NaSbTeO6 (space group P321) by r2SCAN+rVV10 => atomic volume 12.0 Å³ per atom
Y3InTe6 (space group Cmc21) by r2SCAN+rVV10 => atomic volume 33.1 Å³ per atom
orthorhombic B<sub>2</sub>CoSc (space group Cmcm, No. 63) by DFT-r2SCAN => atomic volume 10.0 Å³ per atom
monoclinic GeNaO<sub>4</sub>Rh (space group P2<sub>1</sub>/m, No. 11) by DFT-r2SCAN => atomic volume 12.1 Å³ per atom
In4WO5 (space group I4/m) by r2SCAN+rVV10 => atomic volume 15.4 Å³ per atom
rhombohedral AuCu<sub>3</sub>O<sub>2</sub> (space group R-3m, No. 166) by r2SCAN+U => atomic volume 14.1 Å³ per atom
monoclinic Bi<sub>2</sub>Ge<sub>2</sub>O<sub>7</sub> (space group P2<sub>1</sub>/c, No. 14) by DFT-r2SCAN => atomic volume 14.7 Å³ per atom
tetragonal ordered Hf<sub>0.5</sub>Zr<sub>0.5</sub>Au<sub>2</sub> (space group P4/mmm, No. 123) by DFT-r2SCAN => atomic volume 18.6 Å³ per atom
ReIrSi3 (space group Pbcn) by DFT-r2SCAN => atomic volume 14.2 Å³ per atom
tetragonal GeMgO<sub>6</sub>Te (space group P4<sub>2</sub>nm, No. 102) by DFT-r2SCAN => atomic volume 10.3 Å³ per atom
SnTaS2 (space group R-3m) by DFT-r2SCAN => atomic volume 21.3 Å³ per atom [measured: SnTaS2 (P63/mmc): volume 20.49 Å³/atom (diffraction)]
BaTeF6 (space group P212121) by r2SCAN+rVV10 => atomic volume 14.3 Å³ per atom [measured: BaTeF6 (Fdd2): volume 16.11 Å³/atom (diffraction)]
trigonal AsSSc (space group P3m1, No. 156) by DFT-r2SCAN => atomic volume 21.2 Å³ per atom
monoclinic In<sub>8</sub>O<sub>15</sub>Sn<sub>2</sub> (space group C2/c, No. 15) by DFT-HSE06 => atomic volume 12.9 Å³ per atom
tetragonal MgNa<sub>2</sub>Si (space group P4/nmm, No. 129) by HSE06+D3 => atomic volume 19.2 Å³ per atom
cubic BaP<sub>12</sub>Ru<sub>4</sub> (space group Im-3, No. 204) by DFT-r2SCAN => atomic volume 15.8 Å³ per atom
triclinic CoNi<sub>7</sub>Si<sub>8</sub> (space group P-1, No. 2) by DFT-r2SCAN => atomic volume 11.8 Å³ per atom
ilmenite-type MnGeO3 (space group R-3) by r2SCAN+U => atomic volume 10.5 Å³ per atom [measured: MnGeO3 (Pbca): volume 12.07 Å³/atom (diffraction)]
trigonal Mg<sub>8</sub>Ni<sub>3</sub>O<sub>12</sub> (space group P3<sub>1</sub>12, No. 151) by r2SCAN+U => atomic volume 9.5 Å³ per atom
Sc2B3 (space group Cmcm) by DFT-r2SCAN => atomic volume 11.4 Å³ per atom
AgCuB2S4 (space group I-4) by r2SCAN+rVV10 => atomic volume 15.0 Å³ per atom
orthorhombic B<sub>4</sub>V (space group Pnnm, No. 58) by DFT-r2SCAN => atomic volume 7.8 Å³ per atom
hexagonal AsCuLa (space group P6<sub>3</sub>/mmc, No. 194) by r2SCAN+rVV10 => atomic volume 21.2 Å³ per atom
cubic Lu<sub>2</sub>O<sub>3</sub> (space group Ia-3, No. 206) by DFT-r2SCAN => atomic volume 13.9 Å³ per atom [measured: volume 14.04 Å³/atom (diffraction)]